formula  space group  method  volume per atom [Å^3/atom]  measured
cubic Sc3AlO6  Ia-3  DFT-r2SCAN  11.1  -
tetragonal dimolybdenum nitride  I4_1/amd  DFT-r2SCAN  12.0  volume 11.76 Å³/atom (diffraction)
pyrochlore Eu2Mo2O7  -  DFT-r2SCAN  13.0  -
monoclinic V5C2  C2/c  DFT-r2SCAN  10.6  -
orthorhombic MnAsO3  Pnma  r²SCAN+U  13.6  -
orthorhombic Fe2B7  Pbam  DFT-r2SCAN  7.2  -
HgAs2  I4122  DFT-r2SCAN  26.0  -
tetragonal Fe5Al4Si  P4/mmm  DFT-r2SCAN  12.1  -
orthorhombic MgHgTe2  Pmn2_1  r²SCAN+rVV10  34.0  -
ZrMn6Sn6  P6/mmm  DFT-r2SCAN  18.8  -
Ca2FeRhO6  P21/c  r²SCAN+U  11.2  -
monoclinic Cs2Ba2O3  P2_1/c  r²SCAN+rVV10  27.0  -
tetragonal Ba2Sr2Bi2O  I4/mmm  r²SCAN+rVV10  33.7  -
tetragonal MgAl  I4_1/amd  DFT-r2SCAN  18.9  -
tetragonal LiZrGa  P4/nmm  DFT-r2SCAN  18.3  -
orthorhombic Mn2Ti3O8  Pmna  DFT-HSE06  11.8  -
monoclinic cesium superoxide  C2/m  DFT-r2SCAN  23.5  CsO2 (I4/mmm): volume 24.55 Å³/atom (diffraction)
rhombohedral BaSr2(PO4)2  R-3m  r²SCAN0  13.2  -
Li2HgGeSe2S2  C2  DFT-r2SCAN  22.9  -
orthorhombic Si2Se  Cmcm  r²SCAN+rVV10  22.8  -
BaSrO2  R-3m  DFT-r2SCAN  19.4  -
Li2InAlSe4  I-4  DFT-r2SCAN  24.7  -
orthorhombic Hf2ZnB2  Cmmm  DFT-r2SCAN  13.0  -
orthorhombic Sr4FeIrO8  Cmmm  DFT-r2SCAN  13.8  -